| Formula | Symmetry | Method | Volume [Å³ per atom] | experiment |
|---|---|---|---|---|
| ZrTa$_{3}$C$_{4}$ | #139 | r2SCAN | 11.5 | - |
| YAuSi | #194 | r2SCAN | 20.7 | YAuSi (P63mc): volume 20.03 Å³/atom (diffraction) |
| Ba$_{2}$PdGa | #160 | rev-vdW-DF2 | 37.1 | - |
| CsCl-type AgF | - | PBE0 | 13.6 | AgF (Fm-3m): volume 14.89 Å³/atom (diffraction) |